Calculated properties

crystal  symmetry  functional  average volume per atom [Å³ per atom]  observed
hexagonal CaCu₃Zn₂  P6/mmm  r2SCAN meta-GGA  15.6  -
monoclinic YHf₅N₆  C2/m  r2SCAN meta-GGA  12.0  -
Rh2CoSn  I4/mmm  r2SCAN meta-GGA  14.7  -
Cs2ThCl8  C2/m  r²SCAN+rVV10  35.0  -
orthorhombic Ba₂GaZrTe₅  Cmc2₁  r²SCAN+rVV10  34.2  -
trigonal Rb₃LaNp₂O₉  P3̄m1  r2SCAN meta-GGA  16.8  -
Ca2Zn2Ga3  C2/m  r2SCAN meta-GGA  20.1  -
tetragonal Y₃Si₂  P4/mbm  r2SCAN meta-GGA  23.9  -
orthorhombic AuSc₆S₄  Cmcm  r2SCAN meta-GGA  18.9  -
orthorhombic HfO₂  Pbca  r2SCAN meta-GGA  11.6  volume 11.04 Å³/atom (diffraction)
orthorhombic ScRh₆Ga₅  Cmmm  r2SCAN meta-GGA  13.9  -
trigonal KHgInCl₆  P3̄1c  r²SCAN+rVV10  28.8  -
monoclinic Li₃Cu₄CrO₈  C2/m  r²SCAN+U  9.1  -
Y4Ni2SnGe4  C2/m  r2SCAN meta-GGA  19.9  -
monoclinic C₇H₂₀Cl₃CoN₄O₅  Pc  r²SCAN+rVV10  8.7  -
Ag2PbPuCl8  P-1  r²SCAN+rVV10  27.2  -